Computed values

## MnIrP in P-62m
optB88-vdW results
remark: doubtful: it includes the strain energy of another functional's geometry
enthalpy of formation: -0.4 eV atom⁻¹

## alpha-cristobalite GeO2 in P41212, -2% [100] uniaxial strain
GGA-PBEsol results
strain energy per atom: 0.845 meV/atom
σ_uniaxial (tensile > 0): -0.813 GPa

## cubic Ba2BiTaO6 in Fm-3m, external pressure of 10 GPa
MVS results
hole effective mass (harmonic mean over directions): 0.341 mₑ

## Al6AsSb5 in Pmm2
GGA-PBEsol results
V/N: 28 Å^3/atom

## Na2SrSe2 in P-3m1, -1% biaxial strain in the (11-20) plane
GGA-PBEsol results
strain energy per atom: 1.369 meV/atom
mean in-plane stress (negative in compression): -0.640 GPa

## Nb3CrAl2Ge2 in P3m1
GGA-PBEsol results
remark: not the ground state
calculated E_gap: 0.0 eV

## MnPt7 in R-3m
OFR2 results
maximum atom-resolved spin moment: 4.001 μB

## Na2InBiI6 in R3
GGA-PBEsol results
V/N: 40 Å^3/atom

## Ba2ZnAl in Imm2
HSE12s+SOC results
remark: doubtful
density of states within about 0.2 eV of the Fermi energy: 0.703 states/eV per atom

## ordered Zr0.5Ti0.5O2 in I41md
HSE06 results
calculated Eg^dir: 4.121 eV
expt.: Zr0.5Ti0.5O2 (alloy, Pbcn): band gap 3.65 eV (diffuse reflectance at room temperature)

## ordered Ga0.5Al0.5P0.5Sb0.5 in P-4m2
B3LYP results
calculated Eg^dir: 1.495 eV

## TaWCo3Cu in R3m
r²SCAN+rVV10 results
enthalpy of formation: 0.0 eV atom⁻¹

## Na2CdBr4 in Cmmm, -2.25% [001] uniaxial strain
mTASK results
median ħω of optical transitions: 11.85 eV

## Nb3Ru6Ti2Al in Immm
HSE06 results
enthalpy of formation: -0.8 eV atom⁻¹

## Ca2AgCuS2F2 in P-4m2
HSE06 results
calculated E_gap: 2.5 eV

## Mg2AgAu3Hg10 in Cm
r²SCAN results
ρ: 12.42 g cm⁻³
nearest-neighbor distance averaged over all atoms: 2.834 Å
lattice parameter a: 10.36 Å
lattice parameter b: 9.614 Å
lattice parameter c: 7.497 Å
β angle of the conventional unit cell: 99.53 deg